First-principles data

We ran PET-OMat-S (machine-learned potential) on In4Ga4As7Sb (Amm2) and found that its volume is 27.5 A^3/atom. When LiH4GaO4 (P2/m) is calculated with PBE+D3, the calculated band gap is 3.15 eV. When Pb4S2SeTe (Pm) is calculated with rev-vdW-DF2, the mass per unit volume is 7.580 g/cm³, the mean nearest-neighbour distance is 2.905 angstrom, the a-axis length is 4.400 angstrom, the lattice parameter b is 4.351 angstrom, the cell length c is 12.58 angstrom and the β angle of the conventional unit cell is 90.49 °. We ran rev-vdW-DF2 on Mo2SeTe3 (#156) (external pressure of 4 GPa) and found that its a-axis length is 3.419 angstrom, its cell length c is 13.22 angstrom, its mass per unit volume is 8.109 g/cm³, its mean nearest-neighbour distance is 2.652 angstrom, its smallest first-neighbour distance of tellurium is 2.700 angstrom and its longest center-to-vertex distance in the Te coordination polyhedron is 2.712 angstrom. When rock-salt SiC is calculated with non-SCC DFTB (tight binding), the Hill-averaged shear modulus G_H is 247.6 GPa, the Young's modulus (Voigt–Reuss–Hill average) is 631.2 GPa, the relative energy E_rel (reference: R3m structure) is 897.7 meV per atom, the ν_H is 0.275, the longitudinal sound velocity v_l (polycrystalline) is 16.52 km/s and the isotropic aggregate V_S is 9.206 km/s. In experiments on SiC (4H, P63mc), the Poisson's ratio is 0.14. In experiments on SiC (6H, P63mc), the Young's modulus is 450 GPa (approximate value). In experiments on SiC (phase not stated), the longitudinal speed of sound is 12 km/s (ceramic, sintered, typical value) and the transverse speed of sound is 7.74 km/s (ceramic, SiC-B grade, density 3.23 g/cm3). In experiments on SiC (α, P63mc), the shear modulus is 197 GPa. When Pb3CdS4 (R-3m) (+1% biaxial strain in the (0001) plane) is calculated with SevenNet-0 (machine-learned potential), the strain-induced change in total energy is 1.115 meV per atom and the ⟨σ_∥⟩ (tension positive) is 0.701 GPa. We ran PBE+D3 on CeP (Fm-3m) and found that its volume is 23.8 A^3/atom. Experimentally, it has a volume of 25.63 Å³/atom (diffraction). We ran GGA-PBEsol on the copper indium aluminum oxide Cu2InAlO4 (#10) and found that its hole conductivity effective mass (directional harmonic mean) is 1.123 m0. We ran GGA-PBE on the yttrium aluminum nitride YAlN2 (#166) and found that its hole conductivity effective mass (directional harmonic mean) is 0.480 m0. We ran PET-OMat-S (machine-learned potential) on the lithium lead titanium hydride LiPbTiH6 (#216) and found that its lowest zone-center optical phonon frequency (negative if imaginary) is -273.1 cm-1. We ran r²SCAN on Al4PAs2Sb (#25) ((001) biaxial strain, ε = +2%) and found that its effective mass of electrons is 0.31 m0. When Fe2NbGe2 (Pbcm) is calculated with GGA-PBE, the a-axis length is 7.498 angstrom, the lattice parameter b is 7.266 angstrom and the cell length c is 5.105 angstrom. When intermetallic FePtNi (#156) ((0001) biaxial strain, ε = -1%) is calculated with EAM (force field), the strain-induced change in total energy is 2.584 meV per atom and the ⟨σ_∥⟩ (tension positive) is -3.478 GPa. When delta′-Ti2N is calculated with GGA-PBEsol, the volume is 12.3 A^3/atom. Experiment gives it a volume of 12.58 Å³/atom (diffraction). When TaVO5 (Pm) is calculated with PET-MAD-S 1.6 (machine-learned potential), the volume is 12.4 A^3/atom. Experiment gives TaVO5 (Pnma) a volume of 16.19 Å³/atom (diffraction). When the bismuth ruthenium aluminum oxide Bi2RuAlO6 (#148) is calculated with r²SCAN, the electronic density of states near the Fermi level (within about 0.2 eV) is 0.402 states/eV per atom, the spin polarization near E_F is -99.86 % and the max. atomic spin moment m_s is 0.767 μ_B. We ran GGA-PBE on intermetallic CaCo2Ga3Al6 (#191) and found that its volume is 17.4 A^3/atom. We ran PET-OMat-S (machine-learned potential) on intermetallic Mn2ZnAl (#123) (+1.6% uniaxial deformation along [001]) and found that its volume is 13.4 A^3/atom. When Sn3CGe2 (#8) is calculated with GGA-PBEsol, the E_form is 0.44 eV/atom. We ran GGA-PBEsol on Ga3PAsSb (#44) and found that its incompressibility is 67 GPa. We ran GGA-PBEsol on intermetallic MnFe2Ga (#139) and found that its E_form is -0.11 eV/atom. We ran SevenNet-0 (machine-learned potential) on SnTiSi2O8 (#143) (remark: without LO-TO splitting) and found that its maximum zone-center phonon frequency (no LO-TO splitting) is 1143 cm-1. When FePd3Co3Al (P-4m2) is calculated with optB86b-vdW, the electronic density of states near the Fermi level (within about 0.2 eV) is 0.926 states/eV per atom, the spin polarization near E_F is -57.26 % and the max. atomic spin moment m_s is 2.929 μ_B. When intermetallic RhCu (#187) is calculated with r²SCAN, the volume is 13.0 A^3/atom. When Al2BN3 (#186) is calculated with DFT-LDA (remark: doubtful: it includes the strain energy of another functional's geometry), the E_form is -1.43 eV/atom. When intermetallic Co2Ni2Ru (#166) is calculated with GGA-PBEsol (remark: not the ground state), the magnetization M is 0.79 μB/atom. When the sodium strontium lead sulfide Na2SrPbS4 (#121) is calculated with r²SCAN, the volume is 26.0 A^3/atom. When KSn2I5 (I4/mcm) is calculated with r²SCAN, the calculated band gap is 1.69 eV. We ran GGA-PBE on the magnesium tin niobium oxide MgSnNb2O8 (#38) and found that its volume is 14.2 A^3/atom. We ran DFT-LDA on intermetallic Fe4Co3Pd (#123) (P4/mmm-type order, 33% pairs of dissimilar atoms) (remark: doubtful) and found that its electronic density of states near the Fermi level (within about 0.4 eV) is 1.149 states/eV per atom. When ScGeSbTe4 (#67) is calculated with revPBE (remark: doubtful: it includes the strain energy of another functional's geometry), the E_form is -0.38 eV/atom. When intermetallic Ni4MgGa (#187) (external pressure of 10 GPa) is calculated with GGA-PBE, the electronic density of states near the Fermi level (within about 0.2 eV) is 0.683 states/eV per atom.